DFT results

Li$_4$MgHg$_2$Ge (R3m), (11$\bar{2}$0) slab, slab thickness = 4.6 Å; r2SCAN+SOC (remark: doubtful: it includes the strain energy of another functional's geometry); specific surface energy 0.63 J/m^2
YAl4N5 (Immm); PBEsol; average volume per atom 9.7 Å³ per atom
CaCd3 (Pm-3m), (111) surface, 13.2 Å film; PBE (remark: doubtful: it includes the strain energy of another functional's geometry); specific surface energy 0.45 J/m^2
Sn$_3$SeTe$_2$ (P$\bar{3}$m1); PBEsol; formation enthalpy -0.33 eV atom⁻¹
B$_2$NAs (P3m1); PET-OMat-S (machine-learned potential); highest Γ-point phonon frequency of the simulation cell 889.1 cm⁻¹
t-zirconium(IV) oxide, (100) slab, slab thickness = 7.2 Å; PBE (remark: doubtful: it includes the strain energy of another functional's geometry); specific surface energy 0.89 J/m^2; vs experiment: ZrO2 (tetragonal, P42/nmc): mean surface energy 0.9 J/m² (powder, nanostructure, surface enthalpy, nanocrystalline, area from XRD crystallite size, oxide melt solution calorimetry)
beta-elemental tin, (001) slab, slab thickness = 8.7 Å; r2SCAN+rVV10 (remark: doubtful); work function φ 4.12 eV; vs experiment: Sn (I41/amd): work function 4.42 eV
titanium(IV) oxide(B) (C2/m), (001) slab, slab thickness = 12.7 Å; LAK; valence band maximum below the vacuum level 7.31 eV; vs experiment: TiO2 (P42/mnm): ionisation energy 7.57 eV (single crystal, (001) face, UPS work function plus XPS valence-band edge)